Simulation summary

Sn₃SeTe₂ [P3̄m1]
functional: GGA-PBEsol
lattice constant a: 4.364 Å
lattice constant c: 10.63 Å
density: 6.536 g/cm³
mean distance to the nearest neighbour: 3.059 Å
shortest distance between two atoms: 2.991 Å

BaIn₄Si₃ [P4/mmm]
functional: GGA-PBE
density of states within about 0.4 eV of the Fermi level: 0.491 states/eV per atom

Mg4SnSiGe2O12 [P1]
functional: GGA-PBE
mean electron effective mass: 0.28 electron masses

VMoN2 [P-3m1]
functional: LDA
remark: doubtful: it includes the strain energy of another functional's geometry
formation energy: -1.2 eV per atom

strontium hafnate [Imma]
functional: MACE-MPA-0 (machine-learned potential)
volume: 14 Å³ per atom

B20 nickel monosilicide(001) slab, thickness t = 4.5 Å
functional: GGA-PBE
density of states within about 0.2 eV of the Fermi level: 0.418 states/eV per atom

Sn2Ge2SSe3 [Pm], sheet, 1 layer
functional: rev-vdW-DF2
remark: doubtful
mean electron effective mass: 0.45 electron masses

aluminum
functional: GGA-PBE
density of states within about 0.4 eV of the Fermi level: 0.422 states/eV per atom

hcp copper [P6₃/mmc], neutral B in an interstitial position, 36 atoms per supercell
functional: r²SCAN
largest shift of a host atom: 0.145 Å

Sc₂InN₃ [P3̄m1], substitutional Pb on the In site, +3% biaxial strain in the (0001) plane (cubic {111}), 1 in 4 substituted
functional: revPBE
remark: doubtful: it includes the strain energy of another functional's geometry
substitution energy: 2.4 eV

MgMn₆Al₂GaAs₃ [P6̄m2]
functional: LAK
remark: doubtful: it includes the strain energy of another functional's geometry
energy of mixing from MgMn6Ga3As3 and MgMn6Al3As3 in the P-6m2 structure: 4.628 meV/atom

Cu₂CdTiS₄ [I4̄2m], neutral Ti monovacancy, vs. pure elements, 32 atoms/cell
functional: r²SCAN
remark: doubtful: it includes the strain energy of another functional's geometry
formation energy: 6.7 eV

germanium monosulfide, neutral S-on-Ge antisite defect in a sheet, 32 atoms per supercell
functional: GGA-PBEsol
remark: doubtful
electron affinity: 3.6 eV

In₅P₃Sb₂(100) slab [I4̄m2], thickness t = 4.3 Å
functional: GGA-PBEsol
electron affinity: 3.8 eV

ScGaAlInO6 [R3], Zn substituting for Al, 1 in 4
functional: r2SCAN+rVV10
substitution energy: 6.2 eV

CdZnSe₂(112̄0) slab [P3m1], thickness t = 6.2 Å
functional: vdW-DF2
surface energy: 0.3 J/m²

GePbCSn(112̄0) slab [R3m], thickness t = 8.1 Å
functional: PBE+D3(BJ)
ionization potential: 4.3 eV

TiCo₂Hg(110) slab [Fm3̄m], thickness t = 8.6 Å
functional: RPBE
density of states within about 0.2 eV of the Fermi level: 0.988 states/eV per atom

Bi₂FeAlO₆ [R3], substitutional Ge on the Al site, 1-in-4 replacement
functional: GGA-PBEsol
net spin moment of the cell: 19 μB
largest spin moment on one atom: 3.888 μB

AuCuSnBi [P3m1], neutral Au vacancy, 36-atom cell
functional: GGA-PBE
mean outward shift of the defect site's first shell of neighbours: -0.069 Å
largest shift of a host atom: 0.141 Å

LiTaO3 [Cmcm], (100) surface, 13.2 Å film
functional: LDA
remark: doubtful: it includes the strain energy of another functional's geometry
surface energy: 0.4 J/m²

titanium dioxide-II [Pbcn]
functional: HSE
computed smallest direct gap: 4.190 eV
experiment: TiO2 (anatase, I41/amd): smallest direct gap = 3.98 eV (experiment quoted from earlier work)

VMnC [I4̄m2]
functional: GGA-PBEsol
density of states within about 0.2 eV of the Fermi level: 0.828 states/eV per atom

Mo₃InSe₃ [P6₃/m], substitutional Ga on the In site, 1-in-4 replacement
functional: PET-OMat-S (machine-learned potential)
substitution energy: 0.4 eV